First-principles data

Formula & Space group & Case & experiment & Functional & Remark & Theoretical energy band gap [eV] \\
\hline
MgGa$_2$Se$_3$Te & P1 & -0.75% strain applied along the [010] axis & - & HSE06 & - & 2.57 \\
Sr$_6$Pb$_2$SO & Fm-3m & - & - & rSCAN & doubtful: the gap is so narrow that the bands may be crossed or inverted & 0.09 \\
Ga$_4$In$_2$PSb$_5$ & P3m1 & -1.2% biaxial strain parallel to (11-20) & - & LDA & - & 0.00 \\
Ti$_2$Nb$_2$N$_3$ & I4/mmm & lattice fixed to that of Ti$_2$Mo$_2$N$_3$ & - & r²SCAN+SOC & - & 0.00 \\
ScZr2N3 & C2/m & - & - & r2SCAN & - & 0.00 \\
TiWCN & Amm2 & - & - & r2SCAN & - & 0.00 \\
orthorhombic MgSiN$_2$ & - & -2.4% strain applied along the [100] axis & unstrained MgSiN2 (Pna21): band gap = 5.6 eV (X-ray emission and absorption) & TASK & - & 6.09 \\
alpha-AuTi$_3$ & - & - & AuTi3 (A15, Pm-3n): band gap = 0 eV (a metal, no gap) & HSE06 & - & 0.00 \\
chalcostibite CuSbS2 & Pnma & -1.6% biaxial strain in the (001) plane & CuSbS2 (Pnma): optical gap = 1.4 eV (taken as an indirect edge, at an unstated temperature, by diffuse reflectance, on a powder) & HSE06 & - & 1.82 \\
K4CuP2S8 & P-1 & - & - & GW (G0W0 from r²SCAN) & - & 2.31 \\
Al$_3$As$_2$Sb & Imm2 & - & - & DD-RSH-CAM & - & 1.72 \\
SrAuH$_3$ & R3m & - & - & PBEsol & - & 0.35 \\
InGaY4P6 & Cm & - & - & evGW@r²SCAN & - & 0.62 \\
In$_2$AlGaSe$_4$ & P1 & +0.8% biaxial strain parallel to (001) & - & sX-LDA & - & 0.61 \\
AgCu2I4 & P-42m & +1.2% biaxial strain in the (001) plane & - & PBEsol+D3(BJ) & - & 0.00 \\
InAl$_3$SbAs$_3$ & P3m1 & biaxially strained by +3% in the (10-10) plane, cell otherwise fixed & - & LDA & doubtful: the gap is so narrow that the bands may be crossed or inverted & 0.07 \\